Simulation summary

crystal & space group & system & method & remark & calculated band gap [eV] & measured \\
\hline
TaAu5 & P-62m & - & PBEsol & - & 0.0 & - \\
Ir₇Co & No. 225 & - & WC & - & 0.0 & - \\
NaAuC₂ & No. 123 & +1% (001) biaxial strain & DD-RSH-CAM & - & 3.0 & - \\
In2CaGe & Fm-3m & - & HSE06 & - & 0.0 & - \\
Ta₂Mo₅Co & No. 47 & lattice fixed to that of W₂Mo₅Co & HISS & - & 0.0 & - \\
ZrS₂Br₂ & No. 12 & - & HSE06+D3 & - & 2.4 & - \\
ordered Ba₀.₅Ca₀.₅TiO₃ & No. 38 & - & PBE0 & - & 4.3 & - \\
SnWSe₄ & No. 10 & - & vdW-DF-cx & - & 0.0 & - \\
ordered IrSnSe₀.₅S₀.₅ & No. 7 & +1.2% (010) biaxial strain & r2SCAN+rVV10+SOC & - & 0.5 & - \\
Cu₂SiTe₃ & No. 9 & - & HSE06 & - & 1.0 & - \\
Mg₂GaAl₂ & No. 10 & - & LDA & - & 0.0 & - \\
VIr₄Si₅ & No. 156 & - & PBEsol+DMFT & - & 0.0 & - \\
ordered MoS₀.₂₅Se₁.₅Te₀.₂₅ & No. 8 & - & HSE06+D3(BJ) & - & 1.2 & - \\
ordered ZrS₀.₅Te₁.₅ & No. 6 & - & vdW-DF & - & 0.0 & - \\
TiMnPtZn & No. 119 & - & HSEsol & doubtful & 0.4 & - \\
Pb4Cd2O4BrCl3 & P1 & -0.75% biaxial strain in the (010) plane & HSE06 & - & 3.3 & - \\
ordered Al₀.₅Ga₀.₅P₀.₇₅As₀.₂₅ & No. 156 & - & LDA & - & 1.3 & - \\
LiLaPt₂Al₂ & No. 164 & - & HSE06 & - & 0.0 & - \\
YbZn₂P₂ & No. 164 & - & r2SCAN & - & 0.0 & - \\
demicheleite-(Br) (BiSBr) & - & - & PBE0@PBE & - & 3.3 & band gap = 1.88 eV (SbSI type) \\
AuCuZn₂ & No. 59 & (001)-plane biaxial strain: -2.4%, cell clamped out of plane & HSE06 & - & 0.0 & - \\
PbSnSSe & No. 25 & - & r2SCAN & - & 0.7 & - \\
CaBe2Ge2-type YIr₂Si₂ & - & ε_[001] = +2.4%, uniaxial & LDA & - & 0.0 & unstrained YIr2Si2 (P4/nmm): band gap = 0 eV (a metal, no gap) \\
Mn₂Zr₂CSi₂ & No. 139 & - & LDA+SOC & - & 0.0 & - \\